Simulation summary

compound  space group  case  theory  volume [Å^3/atom]  observed
InBi  P63/mmc  -  PBE  31.9  InBi (P4/nmm): volume = 29.88 Å³/atom (diffraction)
HfTe2  P-3m1  -  rev-vdW-DF2  30.9  -
B4 ZnO  -  +2.4% uniaxial strain parallel to [0001]  LDA  11.4  unstrained ZnO (P63mc): volume = 11.90 Å³/atom (298 K, diffraction)
Mo3ReS8  P-6m2  -  optB88-vdW  18.4  -